[PET-OMAD-S (machine-learned potential)] AlB2-type titanium diboride: Voigt–Reuss–Hill shear modulus = 248.4 GPa, E_VRH = 555.1 GPa, elastic stiffness constant C11 = 635.3 GPa, elastic stiffness constant C12 = 61.73 GPa, elastic stiffness constant C13 = 90.30 GPa, elastic stiffness constant C33 = 443.8 GPa; vs lab value: shear modulus = 263 GPa, Young's modulus = 570 GPa (ceramic, 298 K), C11 = 654.4 GPa (single crystal, 300 K), C12 = 48 GPa (single crystal, dynamic resonance), C13 = 98.4 GPa (single crystal, 300 K, rectangular parallelepiped resonance), C33 = 439.3 GPa (single crystal)
[LDA+U] barium copper nickel oxide (Ba2CuNiO4) in #12, -3% biaxial strain in the (001) plane: magnetic moment = 0.1 Bohr magnetons per atom
[HISS] rock-salt GaAs in Fm-3m: calculated band-gap energy = 0.0 eV; vs lab value: GaAs (phase not stated): band gap = 1.43 eV (E0 gap)
[MS-PBEl] Cs2POF5 in #107: average volume per atom = 21 Å^3/atom